Simulation summary

- rammelsbergite (NiAs2) (space group Pnnm), +3.6% uniaxial strain along [010], other dimensions held: GGA-PBEsol lowest optical phonon at the zone centre (negative if imaginary) 114.1 cm⁻¹
- rutile MoO2 (space group P4_2/mnm, no. 136): GGA-PBEsol (remark: without LO-TO splitting) top optical phonon 618 cm-1; vs experiment: MoO2 (monoclinic, P21/c): highest zone-centre phonon 740 cm⁻¹ (film, Raman spectroscopy)
- trigonal Y3C2I (space group P-3m1, no. 164): r²SCAN volume 21.0 Å³/atom
- tetragonal ZrSi5N8 (space group I-4, no. 82): GFN1-xTB (tight binding) mean electron mass 4.13 m_e